Computed values

crystal, space group, case, functional, remark, result, measured
ScInN2, R-3m, -, PBEsol, -, static k value 42.9, -
tetragonal Ta₂Nb₄Mo₃W₃, I4/mmm, -, vdW-DF2, doubtful: it includes the strain energy of another functional's geometry, energy relative to the composition-weighted average of TaNb₂Mo₃ and TaNb₂W₃ in their P4/mmm forms 1.414 meV atom⁻¹, -
monoclinic MgZnPbSnS₄, P2/m, uniaxial strain ∥ [010]: +2.4%, r²SCAN, -, longest Pb bond length in the first coordination shell 2.949 Å; average transverse strain -0.772 %, -
monoclinic SrGeNb₂O₈, C2/m, "(001) biaxial strain, ε∥ = -3%, ε⊥ = 0", SOGGA11-X, -, calculated lowest direct band-gap energy E_dir 8.013 eV, -
rhombohedral BeZnSTe, R3m, uniaxial strain ∥ [0001]: +0.8%, PBEsol, -, strain-induced change in total energy 0.426 meV atom⁻¹; σ_uniaxial (tensile > 0) 0.970 GPa, -
monoclinic CsKRb₃F₅, Cm, -, r²SCAN, -, formation energy per atom -2.87 eV atom⁻¹, -
tetragonal CdZnSnSe₄, I4̄, +1% equibiaxial strain in (001), r²SCAN, -, strain-induced change in total energy 0.746 meV atom⁻¹; mean biaxial stress (tension positive) 0.431 GPa, -
tetragonal CaZnMo₂O₈, I4̄, -, LDA, doubtful: it includes the strain energy of another functional's geometry, formation energy per atom -2.46 eV atom⁻¹, -
wurtzite CdSe, P6₃mc, -1.5% equibiaxial strain in (112̄0), bond-order (force field), -, strain-induced change in total energy 3.197 meV atom⁻¹; mean biaxial stress (tension positive) -1.325 GPa, -
tetragonal MgZnO₂, P4/mmm, under 5 GPa, DD-r²SCANH, -, calculated lowest direct band-gap energy E_dir 6.072 eV, "MgZnO2 (alloy, P63mc): band gap 4.5 eV (film)"
orthorhombic WRu₃, Pmmn, -, r²SCAN+SOC, -, formation energy per atom -0.03 eV atom⁻¹, -
KTiF2Br2, P4/mmm, -, PBEsol, -, net magnetic moment μ 0.17 μ_B/atom, -
tetragonal Y₂ScZn₃, P4/mmm, -, WC, -, DOS within ~0.2 eV of EF 1.106 states/eV per atom, -
Si4C3Ge, I-42m, +0.8% uniaxial strain along [001], r²SCAN, -, calculated lowest direct band-gap energy E_dir 0.421 eV, -
orthorhombic CaZn₄Se₄Te, Imm2, strained +3% in shear between [100] and [010], HSE06, -, calculated lowest direct band-gap energy E_dir 2.012 eV, -
rhombohedral LiCNS, R3m, -, rev-vdW-DF2, -, volume per atom 20.1 A^3/atom, -
MgHgTe2, P3m1, -, PET-OMAD-S (machine-learned potential), -, lowest q = 0 optical phonon frequency ν_opt (minus sign if imaginary) 20.90 cm^-1; orientation-averaged phonon thermal conductivity at 300 K 1.210 W m⁻¹ K⁻¹; basal-plane (⊥ c) lattice thermal conductivity at T = 300 K 1.328 W m⁻¹ K⁻¹; lattice contribution to the c-axis thermal conductivity at 300 K 0.972 W m⁻¹ K⁻¹; average lattice thermal conductivity of the isotopically pure crystal at 300 K 1.215 W m⁻¹ K⁻¹, -
cubic V₂WMo, Fm3̄m, under 3 GPa, SG4, -, DOS within ~0.2 eV of EF 0.733 states/eV per atom; mean Fermi speed 6.158 10⁵ m/s, -
tetragonal Ba₂Sr₂P₂O, I4/mmm, -1% equibiaxial strain in (001), HSE06, -, strain along the (001) plane normal 0.538 %, -
trigonal Li₃PO₄, P3̄m1, -, r²SCAN+D3(BJ), -, calculated band gap Eg 6.35 eV, "Li3PO4 (Pnma): optical gap 8.37 eV (single crystal, 78 K, optical absorption edge at K = 100 cm-1)"
rhombohedral Mg₄HgSTe₄, R3m, -, HSE06, -, volume per atom 31.7 A^3/atom, -
tetragonal HfAl₂Mn₃, P4/mmm, -, r²SCAN+rVV10, -, net magnetic moment μ 1.51 μ_B/atom, -
rhombohedral In₂B₃P₃As₂, R3m, -, r²SCAN, -, formation energy per atom 0.01 eV atom⁻¹, -
tetragonal Zr₈Pd, I4/mmm, -, MACE-MPA-0 (machine-learned potential), -, volume per atom 22.1 A^3/atom, -